According to LDA, chalcopyrite ZnGeAs2 ([100] axis strained uniaxially by -3%) has a volume of 21.6 Å³ per atom. In the lab, unstrained ZnGeAs2 (I-42d) shows a volume of 22.40 Å³/atom (diffraction).
At the r2SCAN level, NiAs-type AlAs (+1.2% (0001) biaxial strain) shows a strain normal to the (0001) plane of -0.642 %.
According to PBEsol, K2MgTe2 (potassium magnesium telluride) (Ibam) has a calculated band gap of 2.32 eV.
According to r²SCAN0, In3Al2AsSb4 (R3m) has a calculated smallest direct gap of 1.177 eV.